DFT results

Q: What does LDA give for the Co-Ni-Mn compound CoNi2Mn [P2/m]?
A: The density of states within about 0.2 eV of the Fermi level is 1.619 states/eV per atom, the mean Fermi velocity is 2.173 10⁵ m/s, the spin polarisation near the Fermi level is 5.76 % and the largest spin moment on one atom is 1.912 μB.

Q: What does PBE give for the Fe-Ni compound FeNi4 [C2/m]?
A: The shortest distance from Fe to its first shell of neighbours is 2.491 Å and the longest distance from Fe to its first shell of neighbours is 2.512 Å.

Task: estimate the LDA result for the lead tin oxide PbSnO2 [Pma2] ((001) in-plane biaxial strain of +2%, no out-of-plane cell relaxation) (remark: doubtful: the k-points may have missed a band edge, or a crossing of bands).
Answer: computed smallest direct gap 1.656 eV

Task: estimate the EAM (force field) result for the W-Co-Cu-Al compound WCoCuAl [P4mm] (remark: doubtful: it relaxed to a cell whose proportions differ from the given one's by over 8%).
Answer: volume 14 Å³ per atom

Task: estimate the PBEsol result for TiNiSi2 [P4/mmm] (+1.5% biaxial strain in the (110) plane).
Answer: volume 13 Å³ per atom

Q: What does PBE give for cubic antiperovskite CMgNi3?
A: The volume is 11 Å³ per atom.

In experiments on S (Fddd), the volume is 25.78 Å³/atom (diffraction).
Q: What does r2SCAN give for elemental sulfur (S) [P3221] (remark: doubtful: it relaxed to a cell whose proportions differ from the given one's by over 8%)?
A: The volume is 27 Å³ per atom.

Experimentally, Cs3Sb2Cl9 (P321) at ambient pressure has an optical gap of 2.86 eV (single crystal, 295 K, UV-vis absorption edge).
Q: What does HSE06@PBE give for α-Cs3Sb2Cl9 [P321] (at 2 GPa)?
A: The computed band gap is 2.7 eV.

Q: What does r2SCAN give for the scandium barium tantalum oxide ScBa2TaO6 [Amm2] (lattice parameters set to ScPb2TaO6 values)?
A: The mean distance to the nearest neighbour is 2.139 Å and the mean distance from the Ba site to its 3 nearest neighbours is 2.778 Å.

Task: estimate the PBEsol result for CIn2O [P-6m2] (remark: without LO-TO splitting).
Answer: highest zone-center phonon frequency 456 cm⁻¹

When GaP0.4As0.6 (alloy, F-43m) is measured, the band gap is 1.91 eV (300 K).
Task: estimate the HSE03 result for ordered GaP0.4As0.6 [R3m].
Answer: computed smallest direct gap 1.620 eV

Task: estimate the rigid-ion Morse (force field) result for Mg3ZnO4 [P-43m] (-1% biaxial strain in the (001) plane).
Answer: volume 12 Å³ per atom

Task: estimate the PET-OMat-S (machine-learned potential) result for the Ca-Zr-Ni compound CaZrNi10 [P6/mmm].
Answer: shear modulus (Hill average) 75.26 GPa, Young's modulus (Hill average) 194.2 GPa, elastic constant C11 246.6 GPa, elastic constant C12 108.2 GPa, elastic constant C13 95.24 GPa and elastic constant C33 299.0 GPa

Task: estimate the LDA result for Hf2SSe2Te [Cm] (uniaxial strain ∥ [001]: +1.2%) (remark: doubtful).
Answer: density of states within about 0.4 eV of the Fermi level 0.157 states/eV per atom

Task: estimate the PBE+U result for NaMgMnF6 [C2/c].
Answer: formation energy -3.2 eV per atom

Q: What does MACE-MPA-0 (machine-learned potential) give for lanthanum mononitride (LaN) [P63mc] (lattice parameters set to AcN values) (remark: without LO-TO splitting)?
A: The highest zone-center phonon frequency is 360 cm⁻¹.

Task: estimate the LDA result for tetratin triphosphide (Sn4P3) [R-3m].
Answer: volume 22 Å³ per atom

Q: What does HSE06 give for the barium hafnium titanium oxide Ba3HfTi2O9 [P4/mmm] (external pressure of 15 GPa)?
A: The computed band gap is 3.3 eV.

Task: estimate the r2SCAN result for the barium lanthanum niobium oxide Ba2LaNbO6 [C2/m] ((001) in-plane biaxial strain of -3.6%, no out-of-plane cell relaxation).
Answer: computed smallest direct gap 3.742 eV

Q: What does SCAN give for Ba3Zr2O7 [I4/mmm] (remark: doubtful: it includes the strain energy of another functional's geometry)?
A: The formation energy is -3.5 eV per atom.

Q: What does PBEsol give for ordered Ge0.25Si0.75O2 [C2] (biaxially strained by -2.4% in the (100) plane)?
A: The longest distance from Ge to its first shell of neighbours is 1.743 Å and the strain normal to the (100) plane is 0.140 %.

Q: What does r2SCAN give for TaNb2W4Al [P4/mmm] (+3.6% biaxial strain in the (110) plane)?
A: The strain normal to the (110) plane is -3.919 %.

Task: estimate the PBEsol result for ordered Mg0.5Zn0.5Se [R3m] (uniaxial strain ∥ [11-20]: +1.5%).
Answer: mean transverse strain -0.487 %

Q: What does r2SCAN give for ordered Hf0.75Zr0.25O2 [Cmmm] (external pressure of 2.5 GPa)?
A: The lattice constant a is 7.117 Å, the lattice constant b is 10.07 Å, the lattice constant c is 3.559 Å, the density is 9.830 g/cm³, the mean distance to the nearest neighbour is 2.174 Å and the shortest distance from Zr to its first shell of neighbours is 2.189 Å.